- Ca7GeTe8F48 in R3m: r2SCAN0 calculated bandgap 6.74 eV
- In32GeBi30Te in P-43m: r2SCAN+rVV10 net magnetic moment μ 0.00 μ_B/atom
- Co5EuP3 in Cmcm: r2SCAN (remark: the magnetic order is undecided) net magnetic moment μ 0.47 μ_B/atom
- AlIrGe(111) surface in F-43m: r2SCAN γ_surf 1.07 J/m²
- GaSc3O6 in R-3: r2SCAN net magnetic moment μ 0.00 μ_B/atom
- W10Ba13O39(0001) surface in R-3m: RPBE (remark: on the first side of (0001), next to O) RPBE dissociative adsorption energy of H2 (adjacent fragments) 2.18 eV
- ordered W0.5Mo0.5O3(010) surface in Pc: r2SCAN γ_surf 0.31 J/m²
- Cr2Al in I4/mmm, (105) surface: r2SCAN WF 4.29 eV
- Ta4SeS in P4/nmm: LDA calculated bandgap 0.00 eV
- orthorhombic LaTiO3 in Pnma: r2SCAN shear modulus 73 GPa, Young modulus 193 GPa
- TiLaClF6 in Pnma: r2SCAN compression modulus 68 GPa
- Ti2Pt2Ag2O9 in P-3c1: r2SCAN calculated bandgap 1.54 eV
- Hf2TeO7 in P21/c: r2SCAN volume per atom 12.3 Å³ per atom
- MoBaF6 in P-1: r2SCAN (remark: the magnetic order is undecided) maximum on-site magnetic moment 1.07 μ_B, saturation magnetization 0.20 T, FM stabilisation energy against the most favourable competing order 0.0 meV per magnetic atom
- Pd3Cs2(0001) surface in R-3m: r2SCAN γ_surf 0.04 J/m²
- C31P2S15F96 in Pm: r2SCAN+rVV10 volume per atom 13.0 Å³ per atom
- Zr2TbTe4(101) surface in C2/m: PET-MAD MLIP molecular adsorption energy of NH3 (MLIP-relaxed structures) -1.09 eV
- WCrSr2O6 in I4/m: r2SCAN heat of formation -2.82 eV per atom
- CaLaSb2 in R-3m: r2SCAN volume per atom 34.0 Å³ per atom
- Nb2Ta3O11F2 in Amm2: r2SCAN+D4 volume per atom 13.2 Å³ per atom
- Sn2KCsO3 in R-3m: HSE06 volume per atom 24.1 Å³ per atom
- Mg2BiLuO6(0001) surface in R3: r2SCAN E_ads(H) on an anion -1.21 eV
- Nb3N5(110) surface in Cmcm: r2SCAN γ_surf 1.05 J/m²
- copper(II) chloride in Pnnm: HSE06+D3 heat of formation -0.72 eV per atom; vs measured: CuCl2 (C2/m): formation enthalpy -52.3 kcal/mol (298 K)
- ordered Mg0.75Cd0.25B4 in Pm: r2SCAN+rVV10 calculated density 3.29 g/cm³, formation energy with respect to competing phases 77 meV per atom, crystal binding energy relative to isolated atoms 5.46 eV per atom
- ZnBeSi2As4 in Pc: r2SCAN net magnetic moment μ 0.00 μ_B/atom
- Pa2CF in R-3m: r2SCAN+rVV10 calculated bandgap 0.00 eV
- NiCaSi in P4/nmm: r2SCAN shear modulus 43 GPa, Young modulus 105 GPa
- HfScHo2B8(10-14) surface in P6/mmm: PBEsol γ_surf 2.50 J/m²
- BaFeO3 in I4/mmm: HSE06 (remark: the magnetic order is undecided) maximum on-site magnetic moment 3.29 μ_B, saturation magnetization 0.76 T, FM stabilisation energy against the most favourable competing order 1 meV per magnetic atom; vs measured: BaFeO3 (cubic perovskite, Pm-3m): saturation moment per atom 0.7 μB (powder, in a saturating field, magnetisation)
- barium tungstate-II: HSE06 heat of formation -2.64 eV per atom; vs measured: BaWO4 (I41/a): formation enthalpy -402 kcal/mol (298 K)
- Rb2TiO3 in C2/c: r2SCAN calculated bandgap 3.94 eV